DFT results

Al2SeS [P2/m]
functional: rVV10
volume per atom: 24 Å³/atom

RhPd3 [Pm-3m]
functional: HSE06
N(E) within ~0.2 eV of EF: 1.211 states/eV per atom

WAlN2 [P3m1]
functional: r2SCAN
N(E) within ~0.2 eV of EF: 0.659 states/eV per atom
Fermi velocity averaged over the Fermi surface: 2.359 10⁵ m/s
unscreened plasma energy averaged over polarisation directions: 3.402 eV
Drude ħω_p (ab-plane component): 3.221 eV
ħω_p,c: 3.737 eV
⟨ρλ⟩ (orientational average): 11.82 10⁻¹⁶ Ω m²

Ag4Ti3 [I4/mmm]
functional: HISS
computed energy gap: 0.0 eV

Zr2S3Se [C2/m]
functional: r²SCAN+D3(BJ)-ATM
volume per atom: 24 Å³/atom

antifluorite potassium telluride, +4.5% uniaxial strain along [001], other dimensions held
functional: PBEsol
E(ε) − E(0): 6.402 meV/atom
applied uniaxial stress (σ > 0 for tension): 1.032 GPa

ScVO4 (scandium vanadate) [P2/c]
functional: HSE06
computed energy gap: 3.4 eV
expt.: ScVO4 (I41/amd): optical gap = 3.49 eV (77 K, lowest band of the luminescence excitation spectrum)

PdNb2 [P4/nmm], on the lattice of V2Pd
functional: PBEsol
N(E) within ~0.2 eV of EF: 0.705 states/eV per atom
unscreened plasma energy averaged over polarisation directions: 6.020 eV
Drude ħω_p (ab-plane component): 6.295 eV
ħω_p,c: 5.428 eV
⟨ρλ⟩ (orientational average): 7.526 10⁻¹⁶ Ω m²
resistivity–mean free path product in the basal plane: 6.769 10⁻¹⁶ Ω m²

KCs2OBr [P4/mmm], on the lattice of Cs2KOI
functional: MN12-SX
remark: doubtful: the run may have ended in a false, metastable or unconverged electronic or spin state
computed energy gap: 0.7 eV

GaAlAg2SSe3 [P1]
functional: LDA
harmonic mean of the directional hole effective masses: 0.290 m₀

CrAu2 [Fmmm]
functional: r2SCAN
N(E) within ~0.4 eV of EF: 0.400 states/eV per atom
maximum atom-resolved spin moment: 3.770 μB

VHfSe4 [P2/m]
functional: r²SCAN+D3(BJ)
lowest zone-centre optic mode frequency (negative when imaginary): 85.76 1/cm

GaCr [Cmcm]
functional: PBEsol
density ρ: 7.872 g/cc
⟨dNN⟩: 2.436 Å
a-axis length: 2.575 Å
b lattice parameter: 9.729 Å
lattice parameter c: 4.101 Å
Cr-site bond length averaged over the 11 nearest neighbours: 2.652 Å

TiCu4Al3 [I4/mmm]
functional: AM05
remark: doubtful: it includes the strain energy of another functional's geometry
formation energy from the elements: -0.2 eV atom⁻¹

MoTa2Zr [P4/mmm]
functional: LDA (VWN)
N(E) within ~0.2 eV of EF: 1.229 states/eV per atom
Fermi velocity averaged over the Fermi surface: 3.871 10⁵ m/s

InAgGeTeS3 [P1]
functional: PET-OMat-S (machine-learned potential)
formation energy from the elements: -0.3 eV atom⁻¹